DFT results

Crystal; Space group; Case; Method; Remark; Result; observed
Na2LiTaS4; P-42m; -1% uniaxial strain along [100]; PBEsol; -; "energy relative to the unstrained structure 0.281 meV/atom; uniaxial stress (tension positive) -0.255 GPa"; -
MgCu2GeTeSe3; Cm, #8; -; HSE06; -; formation energy per atom -0.6 eV/atom; -
rubidium silver iridium chloride (Rb2AgIrCl6); I4/m, #87; -; r2SCAN; doubtful; effective mass of electrons 0.48 m₀; -
2H-tungsten disulphide; -; +2% biaxial strain parallel to (0001); PET-OMAD-S+D3(BJ) (machine-learned potential); -; volume 17 Å³ per atom; unstrained WS2 (P63/mmc): volume 17.68 Å³/atom (diffraction)